DFT results

TiVO<sub>4</sub> (titanium vanadium oxide) (space group Pmn2<sub>1</sub>, orthorhombic)
functional: PET-OMat-S (machine-learned potential)
relative total energy (C2/c phase taken as zero): -10.20 meV/atom

Ti-Mo-Al compound TiMoAl<sub>6</sub> (space group Cmmm, orthorhombic)
functional: r2SCAN
density of states within about 0.2 eV of the Fermi energy: 0.223 states/eV per atom

Ge<sub>6</sub>O<sub>8</sub>Si (space group P6<sub>3</sub>mc, hexagonal), constrained to the Sn<sub>6</sub>SiO<sub>8</sub> lattice
functional: PBE
calculated bandgap: 2.92 eV

Rh-Co compound RhCo<sub>3</sub> (space group P2<sub>1</sub>/m, monoclinic)
functional: LDA
heat of formation: 0.06 eV atom⁻¹

NBT (space group P4mm, tetragonal)
functional: MACE-MPA-0+D3(BJ) (machine-learned potential)
remark: doubtful: it relaxed to a cell whose proportions differ from the given one's by over 8%
G<sub>VRH</sub>: 28.35 GPa
VRH-averaged elastic modulus E: 75.34 GPa
elastic constant C<sub>11</sub>: 234.6 GPa
elastic constant C<sub>12</sub>: 56.91 GPa
elastic constant C<sub>13</sub>: 67.73 GPa
elastic constant C<sub>33</sub>: 50.89 GPa

Ag4Bi (space group Ccce), at 1.5 GPa
functional: PET-MAD-S 1.6 (machine-learned potential)
volume: 21.0 Å3/atom

Pt-Cu-Al compound Pt<sub>2</sub>CuAl (space group P4/mmm, tetragonal)
functional: LDA
lattice constant a: 3.925 Å
lattice constant c: 3.473 Å
D<sub>calc</sub>: 14.91 g cm⁻³
mean distance to the closest neighbouring atom: 2.621 Å
shortest Pt nearest-neighbour distance: 2.621 Å
maximum first-shell bond length around platinum: 2.776 Å

CdMnCl4, sheet, +2.4% biaxial strain in its plane
functional: PBEsol
maximum spin magnetic moment on a single atom: 4.336 μ_B
strain-induced change in total energy: 4.838 meV/atom
average in-plane stress σ<sub>2D</sub> (+ tensile, − compressive): 0.978 N/m

Ir4Cd (space group R-3m), -0.75% biaxial strain in the (0001) plane
functional: PBEsol
density of states within about 0.2 eV of the Fermi energy: 0.894 states/eV per atom
strain-induced change in total energy: 3.506 meV/atom
mean biaxial stress (tension positive): -5.061 GPa

LaRbS2 (space group R-3m), (10-10) in-plane biaxial strain of -1.2%
functional: PBEsol
volume: 29.3 Å3/atom
measured: unstrained LaRbS2 (R-3m): volume = 30.54 Å³/atom (293 K, diffraction)

tetragonal dimagnesium titanate, (001) biaxial strain, ε = -4.5%
functional: rigid-ion Morse (force field)
strain-induced change in total energy: 29.66 meV/atom
mean biaxial stress (tension positive): -10.22 GPa

LaIrSi<sub>3</sub> (lanthanum iridium silicide) (space group I4mm, tetragonal)
functional: r2SCAN
density of states within about 0.2 eV of the Fermi energy: 0.296 states/eV per atom